Compound & System & Theory & Calculated smallest direct gap [eV] & experiment \\
\hline
chalcopyrite cadmium tin arsenide & (110) slab, 4.3 Å thick & r2SCAN & 1.379 & bulk CdSnAs2 (I-42d): band gap 0.26 eV \\